First-principles data

AgCuAl₂ in Cmme by DFT (r2SCAN) => bulk resistivity at room temperature 10.1 μΩ·cm
NbWAl in Imma by DFT (r2SCAN) => bulk resistivity at room temperature 48.4 μΩ·cm
La₂Ag₃NiAl₂ in P3m1 by DFT-PBEsol => bulk resistivity at room temperature 43.4 μΩ·cm
CaGa₂Si₂ in P6₃/mmc by DFT-PBEsol => bulk resistivity at room temperature 38.8 μΩ·cm
Zr₃Ti₃Ge₂Si in P6̄2m by DFT (r2SCAN) => bulk resistivity at room temperature 46.7 μΩ·cm
TiWC in I41md by DFT-PBEsol => bulk resistivity at room temperature 33.7 μΩ·cm
SrSnC in P4/nmm by DFT (r2SCAN) (remark: doubtful) => bulk resistivity at room temperature 42.1 μΩ·cm
La₂Ag₃Al in Cm by DFT (r2SCAN) => bulk resistivity at room temperature 74.5 μΩ·cm
Pd in Fm3̄m, -1.5% (111) biaxial strain by DFT (r2SCAN) => bulk resistivity at room temperature 8.5 μΩ·cm; vs experiment: unstrained Pd (Fm-3m): resistivity 10.54 μΩ cm (polycrystal, 293 K, handbook value)
NbTaAl₁₀ in P312 by DFT-PBEsol => bulk resistivity at room temperature 59.5 μΩ·cm
TiNbCu₂Si₄ in P4mm by DFT-PBEsol => bulk resistivity at room temperature 19.1 μΩ·cm
Mg₂Sn in P6₃/mmc, constrained to the Mg₂Ga lattice by DFT (r2SCAN) => bulk resistivity at room temperature 7.8 μΩ·cm